DFT results

SevenNet-0 (machine-learned potential) gives Sr2MgSb2 (Cmc21) a lowest zone-center optical phonon frequency (negative if imaginary) of 48.35 1/cm.

Stillinger-Weber (force field) gives CdHg<sub>4</sub>S<sub>2</sub>Se<sub>3</sub> (I-4m2) a lowest zone-center optical phonon frequency (negative if imaginary) of 40.04 1/cm.

PBEsol predicts that GaNbO4 (I41md) has a calculated band gap of 1.9 eV.

WC gives AuCaIn (Pnma) (remark: doubtful: it includes the strain energy of another functional's geometry) a heat of formation of -0.7 eV per atom.

PBEsol gives As<sub>12</sub>BaGe<sub>7</sub> (R-3) a reciprocal of the direction-averaged inverse hole effective mass of 0.412 m_0.

SCAN predicts that a neutral silicon vacancy defect in C<sub>4</sub>Hf<sub>2</sub>NbSi (Pmc2<sub>1</sub>) (supercell of 32 atoms) has an electronic density of states near the Fermi level (within about 0.4 eV) of 0.222 states/eV per atom.

BEEF-vdW gives a (100) slab of Ge<sub>2</sub>Lu<sub>2</sub>Mg (P4/mbm) (10.6 Å thick film) an electronic density of states near the Fermi level (within about 0.2 eV) of 0.400 states/eV per atom.

r²SCAN gives Hg<sub>3</sub>SeTe<sub>4</sub>Zn<sub>2</sub> (C2) a volume of 31 Å3/atom.

HSE06 gives sulfur-site bismuth (site 1 of 3) in Ag<sub>2</sub>Cs<sub>2</sub>S<sub>3</sub>SeZr (P1) (1-in-12 replacement) a calculated widest gap in the density of states around E<sub>F</sub> of 1.277 eV, a calculated electronic gap between occupied and empty levels of 1.277 eV, a net spin magnetic moment per cell of 1 Bohr magnetons and a highest spin moment of any atom of 0.338 Bohr magnetons.

HSE06 predicts that As substituting for S (site 2 of 3) in a sheet of HfPt2S3Se3 (1 in 9) has a calculated widest gap in the density of states around E<sub>F</sub> of 1.624 eV and a calculated electronic gap between occupied and empty levels of 0.000 eV.

PBEsol gives a neutral lanthanum antisite on the gold site in AuLaO<sub>3</sub> (P2<sub>1</sub>/m) (30-atom supercell, referenced to the pure elements) a formation enthalpy of -6.3 eV.

r2SCAN-L gives titanium-site ruthenium in γ-titanium monoaluminide (P4/mmm) (25% Ru doping) an electronic density of states near the Fermi level (within about 0.4 eV) of 0.797 states/eV per atom.

HSE06 predicts that the (010) surface of Y4N2S2Se (C2/m) (5.7 Å film) has a calculated band gap of 1.8 eV.

PBEsol gives a neutral O vacancy (site 2 of 2) in Sr2AlNbO6 (I4/m) (40-atom cell, from the pure elements) a formation enthalpy of 6.5 eV.

r2SCAN-L predicts that a neutral Cr vacancy in TiCrN (P4/nmm) (24-atom cell, from the pure elements) (remark: doubtful: it includes the strain energy of another functional's geometry) has a formation enthalpy of 2.1 eV.

PBEsol gives BaSi (Pnma) a heat of formation of -0.5 eV per atom. As measured, BaSi (Cmcm) has a formation enthalpy of -100 kJ/mol (give or take 0.03, by Knudsen effusion).